| Crystal | Space group | Functional | Volume [Å³ per atom] | measured |
|---|---|---|---|---|
| copper gallium diselenide | P3m1, No. 156 | r2SCAN+SOC | 22 | CuGaSe2 (I-42d): volume = 21.76 Å³/atom (293 K, diffraction) |